First-principles data

| formula | symmetry | case | method | remark | result | experimental value |
|---|---|---|---|---|---|---|
| MoSSe | - | two-dimensional structure | r²SCAN | doubtful | electronic DOS in a window of about ±0.2 eV centered on the Fermi energy 0.433 states/eV per atom | - |
| GdTaO$_4$ | P2/c, monoclinic | - | r²SCAN | - | volume 13 Å³ per atom | volume = 12.61 Å³/atom (diffraction) |
| Tl$_3$NbSe$_4$ | I$\bar{4}$3m, cubic | - | GGA-PBE | - | D$_{calc}$ 6.532 g cm⁻³; ⟨d$_{NN}$⟩ 2.743 Å; unit-cell parameter a 8.040 Å; average Nb-site bond length (4 nearest neighbors) 2.418 Å | - |
| ordered In$_{0.5}$Ga$_{0.5}$N | P3m1, trigonal | -0.75% uniaxial deformation along [1$\bar{1}$00] | GGA-PBEsol | - | unit-cell parameter a 3.337 Å; unit cell dimension c 5.508 Å; D$_{calc}$ 6.609 g cm⁻³; ⟨d$_{NN}$⟩ 1.990 Å; min. In–1NN distance 2.101 Å; longest In bond length in the first coordination shell 2.170 Å | - |
| PbPSe$_3$ | P2$_1$/c, monoclinic | using the SnPSe$_3$ cell parameters | HSE06@PBE | - | calculated lowest direct band-gap energy E$_{dir}$ 2.499 eV | - |
| GeNiSi | F$\bar{4}$3m, cubic | - | GGA-PBE | - | D$_{calc}$ 6.000 g cm⁻³; ⟨d$_{NN}$⟩ 2.429 Å; unit-cell parameter a 5.609 Å; average Ge-site bond length (4 nearest neighbors) 2.429 Å | - |
| rock-salt TiN | Fm-3m | at 12 GPa | DFT-LDA | - | DOS at the Fermi level 0.377 states/eV per atom; average Fermi velocity 7.786 10⁵ m/s | - |
| RuNi2Si6 | I4/mmm | - | r2SCAN+rVV10 | - | electronic DOS in a window of about ±0.2 eV centered on the Fermi energy 0.296 states/eV per atom | - |
| SeS$_2$ | C2, monoclinic | pressurized to 4 GPa | PET-MAD-S 1.6+D3(BJ) (machine-learned potential) | - | volume 21 Å³ per atom | - |
| TaGa$_3$ | I4/mmm, tetragonal | - | GGA-PBE | - | volume 16 Å³ per atom | volume = 16.05 Å³/atom (diffraction) |
| WMoO6 | - | sheet | rev-vdW-DF2 | - | hole effective mass m$_h$* harmonically averaged over directions 1.144 mₑ | - |
| AgO2 | Fd-3m | on the lattice of CuO2 | vdW-DF2 | doubtful | electronic DOS in a window of about ±0.4 eV centered on the Fermi energy 1.054 states/eV per atom | - |